With DFT (PBEsol), we obtain for the (10-10) facet of palladosilicide (palladium silicide) (film thickness 16.8 Å) an electronic density of states near the Fermi level (within about 0.2 eV) of 0.229 states/eV per atom.

With DFT (PBE), we obtain for the HfNiGeSi(010) surface (P21/m) (film thickness 5.5 Å) an electronic density of states near the Fermi level (within about 0.2 eV) of 0.713 states/eV per atom.

With DFT (PBEsol), we obtain for the scheelite-type CaZnF4(001) surface (film thickness 8.2 Å) an E_surf of 0.48 J m⁻².

With DFT (PBE), we obtain for a neutral In-site vacancy (VIn) in CdInGaO4 (Imma) (28-atom cell, chemical potentials of the pure elements) an energy of formation of 7.97 eV.

Calculations on ordered In0.2Al0.8P0.6As0.4 (Cm) with PBE+D4 (remark: doubtful) yield an effective mass of electrons of 0.35 mₑ.

Calculations on a (010) slab of TaWSi4 (~8 Å thick ({001} of the parent tetragonal lattice), outermost Si replaced by Al) with DFT-LDA (remark: doubtful) yield an electronic density of states near the Fermi level (within about 0.2 eV) of 0.509 states/eV per atom.

With PBE+D3(BJ), we obtain for HfTaSe4 (C2/m) a cell length a of 13.65 Å, a lattice constant b of 3.559 Å, a c of 6.196 Å, a volumetric mass density of 8.345 g/cm³, an average nearest-neighbor distance of 2.613 Å and a conventional unit cell angle β of 116.8 °.

With rSCAN, we obtain for a (001) film of TiRuGe (about 12 Å thick (on the ordered crystal's own axes), with W for the outermost Ti) a WF of 4.23 eV.

Calculations on a substitutional Sn impurity at the Bi site (SnBi) in Ga2SbBi (I-42d) (1 in every 8 substituted) with PET-OMat-S (machine-learned potential) yield a ΔE_sub of -0.02 eV.

With revTPSS, we obtain for W3Al5 (Pmmm) an electronic density of states near the Fermi level (within about 0.4 eV) of 0.522 states/eV per atom.

With PET-OMat-S (machine-learned potential), we obtain for Ta2NbP3 (P-62m) a formation energy of -0.94 eV atom⁻¹.

With rev-vdW-DF2, we obtain for a free-standing 2D crystal of WSeTe (P63mc) (3 ML) (remark: doubtful) an ionization energy of 5.53 eV.

With DFT (PBE), we obtain for I substituting for Se in a sheet of Al2SeS (1 in 9) (remark: doubtful: it includes the strain energy of another functional's geometry) a ΔE_sub of 1.79 eV.

Calculations on a substitutional Cl impurity at the S site (ClS) (site 2 of 2) in ordered HfS0.5Se0.5Te (Cm) (1 in every 4 substituted) with PBE+D3(BJ) yield an electronic density of states near the Fermi level (within about 0.4 eV) of 0.240 states/eV per atom.

Calculations on a free-standing 2D crystal of orthorhombic antimony selenide (Pnma) (2 ML) with rev-vdW-DF2 yield an ionization energy of 5.21 eV. Measurements on Sb2Se3 (orthorhombic, Pbnm setting, Pnma) find an ionisation energy of 5.13 eV ((100) face, XPS valence band edge and secondary electron cut-off).

With SevenNet-0 (machine-learned potential), we obtain for Cs4GaB3Se12 (P1) a Voigt–Reuss–Hill shear modulus of 3.37 GPa, a Young's modulus E in the Hill approximation of 9.04 GPa, a largest normal-mode wavenumber at the simulation cell's Brillouin-zone center of 524.9 cm⁻¹, an energy of mixing ΔE_mix (reference states: CsBSe3 and CsGaSe3, both in space group P21/c) of 3.699 meV atom⁻¹, a Hill-averaged Poisson ratio of 0.342 and a vL (polycrystal) of 1.858 km/s.